DFT results

compound	symmetry	case	measured	functional	remark	result
GeSi5N8	Pm	+0.8% biaxial strain in the (001) plane	-	PET-OMat-S (machine-learned potential)	-	volume 11 Å³ per atom
Mg3ZnO4	Imm2	-2% uniaxial strain along [100]	-	MACE-MPA-0 (machine-learned potential)	-	energy relative to the unstrained cell 1.236 meV/atom; uniaxial stress, positive in tension -1.796 GPa
diamond cubic Si	Fd-3m	-	highest zone-centre phonon 520 cm⁻¹ (Raman scattering)	GFN1-xTB (tight binding)	without LO-TO splitting	highest zone-center phonon frequency 440 cm⁻¹
Mn-Fe compound MnFe$_{2}$	P$\bar{3}$m1	-1% biaxial strain in the (0001) plane	-	GGA-PBEsol	-	strain normal to the (0001) plane 0.599 %
B1 RbF	-	-3% biaxial strain in the (110) plane	-	GGA-PBEsol	doubtful	hole mass (harmonic mean over directions) 2.719 m_e
WMo3N4	P2/m	+1% uniaxial strain along [010]	-	GGA-PBE	-	calculated band gap 0.0 eV
GeScSbTe$_{4}$	I$\bar{4}$m2	+0.75% uniaxial strain along [001]	-	GGA-PBE	-	volume 31 Å³ per atom
AgO$_{4}$I	I$\bar{4}$2m	-	-	PBE+D3(BJ)	doubtful: the gap is so narrow that the bands may be crossed or inverted	calculated smallest direct gap 0.789 eV
Gd$_{2}$GeMoO$_{8}$	I$\bar{4}$	-	-	PBE+U	-	volume 13 Å³ per atom
scandium iron aluminum oxide Sc$_{2}$FeAlO$_{6}$	C2/m	-	-	GGA-PBE	doubtful	largest spin moment on one atom 1.894 μB
zinc-blende AlAs	F-43m	-3% biaxial strain in the (001) plane	unstrained AlAs (F-43m): volume 22.67 Å³/atom (diffraction)	GGA-PBEsol	-	volume 22 Å³ per atom
zirconium vanadium fluoride ZrVF$_{6}$	Fm$\bar{3}$m	-	volume 16.74 Å³/atom (diffraction)	GGA-PBE	-	volume 17 Å³ per atom
In$_{2}$AlPSb$_{2}$	P3m1	-	-	GGA-PBE	-	bulk modulus 46 GPa
BaSc2ZrO6	P4/mmm	-	-	HSE03	-	calculated smallest direct gap 2.377 eV
rubidium scandium oxide RbScO$_{2}$	R$\bar{3}$m	-	RbScO2 (P63/mmc): volume 14.63 Å³/atom (diffraction)	DFT-LDA	-	volume 14 Å³ per atom
copper nickel oxide CuNiO$_{4}$	-	freestanding sheet, +3% biaxial strain in its plane	-	PBE+U	-	net magnetic moment 0.2 μB per atom
W2Mo2S3Se5	P3m1	-	-	HSE	-	calculated smallest direct gap 0.988 eV
gallium aluminum phosphide GaAl$_{6}$P$_{7}$	R3m	-	-	GFN1-xTB (tight binding)	-	elastic constant C44 33.61 GPa
magnesium manganese oxide MgMnO$_{3}$	I4/mcm	-	-	GGA-PBEsol	-	density 4.511 g/cm³; mean distance to the nearest neighbour 1.913 Å; lattice constant a 5.100 Å; lattice constant c 7.203 Å; mean distance from the Mg site to its 12 nearest neighbours 2.572 Å
lead tin cadmium sulfide Pb$_{2}$SnCd$_{2}$S$_{5}$	R3m	-	-	DFT-LDA	-	formation energy -0.6 eV per atom
Zn3SO2	Cmc21	-	-	r²SCAN	-	lattice constant a 10.32 Å; lattice constant b 5.880 Å; lattice constant c 5.545 Å; density 5.138 g/cm³; mean distance to the nearest neighbour 2.042 Å
Sc2InN3	P-3m1	+1% biaxial strain in the (0001) plane	-	CHGNet 0.3.0 (machine-learned potential)	-	volume 12 Å³ per atom
PtGe2	P6/mmm	-	-	PET-OMat-S (machine-learned potential)	-	formation energy 0.2 eV per atom
Pd$_{6}$GeSi$_{2}$	P$\bar{6}$	+3% biaxial strain in the (0001) plane	-	r²SCAN	doubtful: the k-mesh, or the interpolation on it, may be too coarse	density of states within about 0.2 eV of the Fermi level 0.216 states/eV per atom
Hf-Co-Cu compound Hf$_{4}$CoCu	C2/m	-	-	MACE-MPA-0 (machine-learned potential)	without LO-TO splitting	highest zone-center phonon frequency 152 cm⁻¹
Ni-Cu compound NiCu	P4/nmm	-	-	r²SCAN	doubtful	net magnetic moment 0.3 μB per atom
InSbSeTe2	-	sheet	-	GGA-PBEsol	doubtful	electron affinity 4.9 eV
B$_{12}$PbSn	P4/mmm	-	-	GGA-PBE	-	calculated smallest direct gap 0.832 eV
Fe-Ga compound FeGa	Pm$\bar{3}$m	-	-	r²SCAN	doubtful	formation energy 0.1 eV per atom
MoSSe	P3m1	-	-	rev-vdW-DF2	-	density 6.069 g/cm³; mean distance to the nearest neighbour 2.468 Å; lattice constant a 3.226 Å; lattice constant c 6.284 Å; mean distance from the Mo site to its 6 nearest neighbours 2.494 Å
scandium indium aluminum nitride Sc$_{3}$InAl$_{2}$N$_{6}$	P3m1	at 4 GPa	-	GGA-PBE	doubtful: the k-points may have missed a band edge, or a crossing of bands	calculated band gap 0.6 eV
Mg$_{2}$TiSiO$_{6}$	R3	-	-	PBE+U	doubtful	hole mass (harmonic mean over directions) 1.706 m_e